{"compound": "Ba3GeO", "space_group": "Imma", "method": "HSE06", "theoretical band gap [eV]": 0.31, "lab value": "Ba3GeO (orthorhombic inverse perovskite, Pnma): band gap 0.58 eV (ceramic, 300 K, diffuse reflectance)"}
{"compound": "cesium lead iridium hydride (CsPbIrH₆)", "space_group": "P3m1, #156", "method": "LDA", "elastic constant C33 [GPa]": 32.66, "elastic constant C44 [GPa]": 10.07, "Poisson's ratio (Hill average)": 0.276, "longitudinal speed of sound in a polycrystal [km/s]": 2.459, "transverse speed of sound in a polycrystal [km/s]": 1.367, "elastic Debye temperature [K]": 187.1}
{"compound": "zinc carbide (Zn₂C)", "space_group": "P6₃/mmc, #194", "method": "PBEsol", "Drude plasma energy (mean over directions) [eV]": 5.931, "Drude plasma energy (in the basal plane) [eV]": 5.811, "Drude plasma energy (along c) [eV]": 6.165, "resistivity times mean free path, ρλ (mean over directions) [10⁻¹⁶ Ω m²]": 10.43, "resistivity times mean free path, ρλ (in the basal plane) [10⁻¹⁶ Ω m²]": 10.50, "resistivity times mean free path, ρλ (along c) [10⁻¹⁶ Ω m²]": 10.28}
{"compound": "GaIn₂AsP₂", "space_group": "I4̄m2, #119", "method": "r2SCAN", "volume [Å³ per atom]": 24.7}
{"compound": "Sn7Ge3Pb2", "space_group": "P3m1", "method": "r2SCAN", "density of states within about 0.4 eV of the Fermi level [states/eV per atom]": 0.121, "highest zone-centre vibration of the computed cell [cm⁻¹]": 239.0}
{"compound": "Li2InAlSe4", "space_group": "I-4", "method": "r2SCAN", "density [g/cm³]": 3.959, "mean distance to the nearest neighbour [Å]": 2.461, "lattice constant a [Å]": 5.932, "lattice constant c [Å]": 11.24, "mean distance from the Li site to its 4 nearest neighbours [Å]": 2.557}
{"compound": "Li₂TeI₃Br₃", "space_group": "Cm, #8", "method": "HSE06+D3", "volume [Å³ per atom]": 32.9}
{"compound": "potassium cadmium telluride (K₂CdTe₂)", "space_group": "Ibam, #72", "method": "HSE06", "theoretical band gap [eV]": 2.67}